1T-SiTe2 (P-3m1, No. 164) (under uniaxial strain of -2% in the [11-20] direction) was studied in optB88-vdW, where its volume equals 29.2 Å^3/atom. Within r²SCAN, Ca3SeC3 (Cmmm, No. 65) is found to have a volume of 21.0 Å^3/atom. MoPt2Ni (P4/mmm, No. 123) was studied in PBEsol, where its volume equals 13.8 Å^3/atom. Within r²SCAN, beta-Mg2Si is found to have a volume of 21.1 Å^3/atom. Experiment gives it a volume of 21.34 Å³/atom (diffraction).